With DFT-PBEsol, we obtain for MgZnW2O8 (space group P2) (-2.4% uniaxial strain along [001]) a computed band gap E$_{g}$ of 3.06 eV. Calculations on CoCuGeSi (space group Pm) (+0.8% uniaxial deformation along [010]) with DFT-PBE yield a computed band gap E$_{g}$ of 0.00 eV. With HSEsol, we obtain for Ba$_{2}$BiNbO$_{6}$ (space group Amm2) a computed band gap E$_{g}$ of 1.22 eV. As measured, Ba2BiNbO6 (double perovskite, R-3) has a band gap of 2.8 eV (film, 300 K, UV-vis-NIR absorption). Calculations on W2S3Se (space group P-3m1) (P-3m1 order with 5% unlike pairs) with r2SCAN0 yield a computed band gap E$_{g}$ of 1.96 eV. Calculations on Cs$_{2}$SnBr$_{3}$I$_{3}$ (space group Fmm2) ((100) in-plane biaxial strain of +1.2%) with HSE06@PBE yield a computed band gap E$_{g}$ of 1.33 eV. Measurements on unstrained Cs2SnBr3I3 (cubic, Fm-3m) find a band gap of 1.43 eV. Calculations on C (space group Fd-3m) (-1.5% uniaxial strain along [110]) with GW (G0W0@PBE) yield a computed band gap E$_{g}$ of 5.28 eV. In the lab, unstrained C (diamond, Fd-3m) shows a band gap of 5.4 eV (298 K). With HSE06@PBE, we obtain for SnS (space group Cmce) a computed band gap E$_{g}$ of 1.06 eV. As measured, SnS (orthorhombic (GeS-type, Pnma)) has a band gap of 1.16 eV (single crystal, 20 K, x-polarised optical absorption). With HSE06@PBE, we obtain for Li$_{3}$AuH$_{4}$O$_{4}$ (space group Cm) a computed band gap E$_{g}$ of 2.98 eV. Calculations on ordered Hf$_{0.25}$Zr$_{0.75}$O$_{2}$ (space group Pm$\bar{3}$m) with DFT-PBEsol yield a computed band gap E$_{g}$ of 3.32 eV. Calculations on SnSrHfTiO$_{6}$ (space group Pmm2) with DFT-HSE06 yield a computed band gap E$_{g}$ of 2.70 eV. With rSCAN, we obtain for BiSb (space group R3m) (remark: doubtful: the gap is so narrow that the bands may be crossed or inverted) a computed band gap E$_{g}$ of 0.07 eV. With DFT-r2SCAN, we obtain for Sn3Ge3N8 (space group Pm) (-3% biaxial strain in the (001) plane) a computed band gap E$_{g}$ of 1.22 eV. Calculations on Al$_{3}$B$_{3}$N$_{5}$P (space group Amm2) with DFT-HSE06 yield a computed band gap E$_{g}$ of 0.00 eV. Calculations on ZnAl2S4 (space group I-4) with DFT-PBE yield a computed band gap E$_{g}$ of 3.20 eV. Experiment gives ZnAl2S4 (spinel, Fd-3m) a band gap of 3.42 eV. With DFT-PBE, we obtain for anatase-type ZrO$_{2}$ ((001)-plane biaxial strain: +3%, cell clamped out of plane) a computed band gap E$_{g}$ of 3.63 eV. Experimentally, unstrained ZrO2 (P21/c) has a band gap of 5.5 eV. Calculations on MgSiP2 (space group Pna21) with DFT (LDA) yield a computed band gap E$_{g}$ of 1.86 eV. When MgSiP2 (chalcopyrite, I-42d) is measured, the band gap is 2.34 eV (UV-vis-NIR transmittance). With HSE06@PBE, we obtain for ordered CdSe$_{0.5}$Te$_{0.5}$ (space group C2) a computed band gap E$_{g}$ of 1.19 eV. Calculations on body-centered cubic Ni (under 5 GPa pressure) with DFT (LDA) yield a computed band gap E$_{g}$ of 0.00 eV. In experiments on Ni (Fm-3m) at ambient pressure, the band gap is 0 eV (a metal, no gap). Calculations on FeCr$_{2}$Se$_{4}$ (space group C2/m) ((010) in-plane biaxial strain of +3%) with DFT-PBE yield a computed band gap E$_{g}$ of 0.00 eV. With DFT-HSE06, we obtain for PbTiO$_{3}$ (space group R3m) (in the BaTiO$_{3}$ lattice) a computed band gap E$_{g}$ of 3.91 eV. Calculations on 1T-HfS$_{2}$ (+1% uniaxial deformation along [1$\bar{1}$00]) with HSE06@PBE yield a computed band gap E$_{g}$ of 1.73 eV. Experiment gives unstrained HfS2 (P-3m1) a band gap of 2.0 eV (indirect). With DFT-HSE06, we obtain for Ba$_{2}$TiSnO$_{6}$ (space group P4/mmm) a computed band gap E$_{g}$ of 3.24 eV. Calculations on LiBS$_{2}$ (space group R3m) (under 4 GPa pressure) with DFT-PBE yield a computed band gap E$_{g}$ of 0.88 eV. With HSEsol, we obtain for YAlBN$_{3}$ (space group P3m1) (in the InAlBN$_{3}$ lattice) a computed band gap E$_{g}$ of 2.79 eV. With PW91, we obtain for Al$_{5}$InAs$_{6}$ (space group Cm) (in the InGa$_{5}$As$_{6}$ lattice) a computed band gap E$_{g}$ of 1.44 eV. Calculations on ordered GaP$_{0.5}$As$_{0.5}$ (space group C2/m) with rSCAN yield a computed band gap E$_{g}$ of 0.67 eV. Experiment gives GaP0.5As0.5 (alloy, F-43m) a band gap of 2.05 eV. Calculations on ZnAl2O4 spinel (space group Fd-3m) (-2.4% biaxial strain in the (001) plane) with PBE+D3(BJ) yield a computed band gap E$_{g}$ of 3.99 eV. With PBE+D3(BJ), we obtain for Bi3Sb5 (space group R3m) (remark: doubtful: the gap is so narrow that the bands may be crossed or inverted) a computed band gap E$_{g}$ of 0.14 eV. With HSEsol, we obtain for MgPb3O4 (space group I4mm) (+2.25% biaxial strain in the (001) plane, other dimensions held) a computed band gap E$_{g}$ of 3.07 eV. With DFT-HSE06, we obtain for Cs$_{3}$CuO (space group P6$_{3}$/mmc) (+0.5% uniaxial deformation along [1$\bar{1}$00]) a computed band gap E$_{g}$ of 2.42 eV. With DFT-HSE06, we obtain for ordered Si$_{0.5}$Ge$_{0.5}$ (space group Imm2) ((010) in-plane biaxial strain of +1%) a computed band gap E$_{g}$ of 1.05 eV. Experiment gives Si0.5Ge0.5 (alloy, amorphous) an optical gap of 1.45 eV (film, hydrogenated a-Si,Ge:H, about 50 at.% Ge, glow discharge, Tauc plot). Calculations on CdHgBeTe$_{3}$ (space group P3m1) with GW (G0W0@PBE) yield a computed band gap E$_{g}$ of 0.86 eV.